Computed values

IrMn2O4 (Cmmm, #65); BLYP; magnetization M: 1.26 μB/atom
Fe2Ir4Ni3 (C2/m, #12); MGGAC (remark: not the ground state); magnetization M: 0.88 μB/atom
BiPb3Pu4 (Pm-3m, #221); rVV10 (remark: not the ground state); magnetization M: 2.68 μB/atom
MnNi5RhTa (Pmmm, #47), uniaxially strained by -1.6% along [010]; DFT (PBEsol); magnetization M: 0.51 μB/atom
CrInO2 (C2/m, #12); MS-B86bl; magnetization M: 0.00 μB/atom
CoFeNi10Pd4 (C2/m, #12), uniaxially strained by -0.5% along [010]; DFT (PBEsol); magnetization M: 0.74 μB/atom
MoFeGa (Imm2), spins up-up-down; mBEEF; magnetization M: 0.17 μB/atom
Ga4Mn3PdY2 (P-4m2, #115); HSE06 hybrid DFT; magnetization M: 1.24 μB/atom
FeCoNi2 (Pmm2), +1.5% shear strain between [001] and [100]; DFT (PBEsol); magnetization M: 1.36 μB/atom
BiTeU (P4/nmm, #129), (001)-plane biaxial strain: +1%; PBEsol+SOC; magnetization M: 0.74 μB/atom; vs observed: unstrained BiTeU (P4/nmm): saturation moment per atom = 0.7333 μB (single crystal, along c, 2 K, VSM magnetisation against field)
Co2NiTi (P4/mmm, #123), with the lattice vectors of TiRhCo2; mBEEF (remark: doubtful); magnetization M: 0.45 μB/atom
As2BaCrCu (I-4m2, #119), UUD spin structure; HSE06 hybrid DFT; magnetization M: 0.19 μB/atom
Co3Mo2Ru (R-3m, #166); SCAN; magnetization M: 0.87 μB/atom
C2CoMn (Pm, #6); PBEsol+SOC; magnetization M: 0.67 μB/atom
Fe6Ni2PdPt (P4mm, #99), -4.5% biaxial (001) strain at constant perpendicular cell length; DFT (PBEsol); magnetization M: 1.31 μB/atom
Cd2In3MnZn (C2/m, #12); DFT (PBEsol); magnetization M: 0.47 μB/atom
FePO4 (I41/a), at 6 GPa; r2SCAN meta-GGA; magnetization M: 0.83 μB/atom
cubic BaFeO3 (Pm-3m, #221), uniaxially strained by -2.4% along [111]; SCAN; magnetization M: 0.80 μB/atom; vs observed: unstrained BaFeO3 (cubic perovskite, Pm-3m): saturation moment per atom = 0.7 μB (powder, in a saturating field, magnetisation)
FeSe2Tl2 (Ibam, #72); r2SCAN+rVV10 (remark: not the ground state); magnetization M: 0.80 μB/atom
MnSiSn5V2 (C2, #5), (001)-plane biaxial strain: +3.6%; r2SCAN meta-GGA; magnetization M: 0.71 μB/atom
CuF6Sn (I4/m, #87); DFT (PBEsol); magnetization M: 0.12 μB/atom
Zr2VFe3 (R-3m), spins parallel; DFT (PBEsol); magnetization M: 0.28 μB/atom
Mn2CuSi (F-43m); OFR2 (remark: doubtful: the cells may be in different spin or electronic states, so their differences needn't come from the stated change); magnetization M: 0.87 μB/atom
Ba2CuO6W (I4/mmm, #139), (001)-plane biaxial strain: +1%; BEEF-vdW; magnetization M: 0.10 μB/atom